MACE-MPA-0+D3(BJ) (machine-learned potential) predicts that ordered Mg2Si0.5Ge0.5O4 [F-43m] has a shear sound speed (polycrystalline) of 5.205 km s⁻¹ and a ΘD (elastic) of 799.5 K.
DFT-r2SCAN gives SrCaCdS3 [C2/c] a shear sound speed (polycrystalline) of 2.864 km s⁻¹ and a ΘD (elastic) of 330.9 K.
PET-OMat-S (machine-learned potential) predicts that Au6Hg2Pt3Zn [Cmm2] has a shear sound speed (polycrystalline) of 1.014 km s⁻¹ and a ΘD (elastic) of 131.7 K.
GAM gives CdHg2SSeTe [P2_1] a shear sound speed (polycrystalline) of 1.425 km s⁻¹ and a ΘD (elastic) of 148.5 K.
DFT-PBEsol predicts that CdLa4NiO4 [Cmmm] has a shear sound speed (polycrystalline) of 1.608 km s⁻¹ and a ΘD (elastic) of 195.8 K.
DFT-PBEsol predicts that In2GaNAs2 [Imm2] has a shear sound speed (polycrystalline) of 2.356 km s⁻¹ and a ΘD (elastic) of 282.7 K.
DFT-HSE06 gives MgGa2S3Se [P1] a shear sound speed (polycrystalline) of 2.567 km s⁻¹ and a ΘD (elastic) of 297.7 K.
DFT-r2SCAN gives Ba2PdPtTe2 [Pc] a shear sound speed (polycrystalline) of 1.783 km s⁻¹ and a ΘD (elastic) of 192.7 K.
As measured, CsBr (CsCl type, Pm-3m) has a transverse speed of sound of 1.413 km/s (single crystal, 286 K, Hill average of single-crystal constants, ultrasonic pulse). As measured, CsBr (Pm-3m) has a Debye temperature of 145 K (single crystal, calorimetric, specific heat at 1.7-20 K). DFT-PBEsol predicts that caesium bromide (CsBr) [R3m] has a shear sound speed (polycrystalline) of 1.167 km s⁻¹ and a ΘD (elastic) of 108.2 K.
DFT-PBEsol predicts that Cu2MgSe2SiTe2 [C2] has a shear sound speed (polycrystalline) of 2.093 km s⁻¹ and a ΘD (elastic) of 241.6 K.
PET-OMat-S (machine-learned potential) gives Zr2MnTi3Nb3Au3 [Cmm2] a shear sound speed (polycrystalline) of 1.959 km s⁻¹ and a ΘD (elastic) of 251.2 K.
PET-OMat-S (machine-learned potential) gives CuGaHg2S3Te [P1] a shear sound speed (polycrystalline) of 1.832 km s⁻¹ and a ΘD (elastic) of 209.3 K.
SevenNet-l3i5 (machine-learned potential) predicts that NiPd2Ti6W3 [Immm] has a shear sound speed (polycrystalline) of 2.052 km s⁻¹ and a ΘD (elastic) of 277.5 K.
DFT-r2SCAN gives BaHfNa2SSe3 [Cm] a shear sound speed (polycrystalline) of 1.532 km s⁻¹ and a ΘD (elastic) of 168.0 K.
SevenNet-l3i5 (machine-learned potential) predicts that BiLu2O8Sb [C2] has a shear sound speed (polycrystalline) of 2.607 km s⁻¹ and a ΘD (elastic) of 372.6 K.
BEEF-vdW predicts that ordered AlAs0.25Sb0.75 [P3m1] has a shear sound speed (polycrystalline) of 2.750 km s⁻¹ and a ΘD (elastic) of 296.8 K.
PET-OMat-S (machine-learned potential) gives BiDy4Pt4Sb3 [P-43m] a shear sound speed (polycrystalline) of 2.096 km s⁻¹ and a ΘD (elastic) of 239.8 K.
PET-OMAD-S (machine-learned potential) predicts that Zn3AsBrCl2 [Pm] has a shear sound speed (polycrystalline) of 1.836 km s⁻¹ and a ΘD (elastic) of 208.3 K.
DFT-PBEsol gives Ca2O3Sr [Immm] a shear sound speed (polycrystalline) of 2.643 km s⁻¹ and a ΘD (elastic) of 355.4 K.
DFT-PBEsol gives InGa2N2As [Imm2] a shear sound speed (polycrystalline) of 2.492 km s⁻¹ and a ΘD (elastic) of 331.6 K.
DFT-PBEsol predicts that AlGa2NP2 [I-4m2] has a shear sound speed (polycrystalline) of 3.769 km s⁻¹ and a ΘD (elastic) of 486.6 K.
DFT-PBEsol gives CoNi3Ta2 [R-3m] a shear sound speed (polycrystalline) of 2.981 km s⁻¹ and a ΘD (elastic) of 428.3 K.
DFT-HSE06 gives Ru2CuAl [Fm-3m] a shear sound speed (polycrystalline) of 3.230 km s⁻¹ and a ΘD (elastic) of 458.7 K.
DFT-PBEsol predicts that Ag2TaNb5O16 [P1] has a shear sound speed (polycrystalline) of 2.633 km s⁻¹ and a ΘD (elastic) of 381.2 K.